First-principles data

rhombohedral BCdCl₂CsO₃Zn (R3, no. 146), at 0.5 GPa / PET-MAD-S 1.6 (machine-learned potential) / volume 24.4 Å3/atom
OZn, +2.25% shear strain between [11-20] and [1-100] / TASK / conduction-band effective mass 0.25 m0; vs measured: unstrained OZn (P63mc): electron mass 0.24 mₑ
hexagonal BaNiO₃ (P6₃mc, no. 186), +2% biaxial strain in the (10-10) plane, other dimensions held / r²SCAN / hole effective mass mh* harmonically averaged over directions 2.196 m0
monoclinic C₄H₂₁NO₆ (P2₁/m, no. 11), at 0.5 GPa / r2SCAN+D3(BJ) (remark: without LO-TO splitting) / ω_max(Γ) 3443 1/cm